PET-OMat-S+D3(BJ) (machine-learned potential) predicts that C₇H₆N₄S in P-1 (pressure: 1 GPa) has an average volume per atom of 10.0 A^3/atom. When C7H6N4S (P-1) at ambient pressure is measured, the volume is 11.13 Å³/atom (100 K, diffraction).

DFT (PBEsol) predicts that Mn6PtAl in Pm-3 has a magnetic moment of 0.41 μB per atom.

r2SCAN meta-GGA predicts that Co1 Ir1 O6 Pb1 in P312 has an a of 5.081 Å, a unit-cell edge length c of 4.842 Å, a ρ of 8.501 g/cm³ and an average nearest-neighbor distance ⟨dNN⟩ of 1.932 Å.

HSE06 hybrid DFT gives Ca4 O5 S3 Sn2 in Pm (-0.5% isotropic strain within the (001) plane) a calculated energy band gap of 1.91 eV.

DFT (PBEsol) gives MgB2S4 in I4/m an average volume per atom of 16.8 A^3/atom.

r2SCAN meta-GGA gives Li1 O6 Os1 Sc2 in P2₁/c an average volume per atom of 10.6 A^3/atom.

HSE06 hybrid DFT predicts that Zr2MgN in Cmcm has a calculated energy band gap of 0.00 eV.

r2SCAN meta-GGA predicts that Ga5 N3 Sb2 in R3m has a D(E) averaged from about 0.2 eV below to about 0.2 eV above EF of 0.217 states/eV per atom.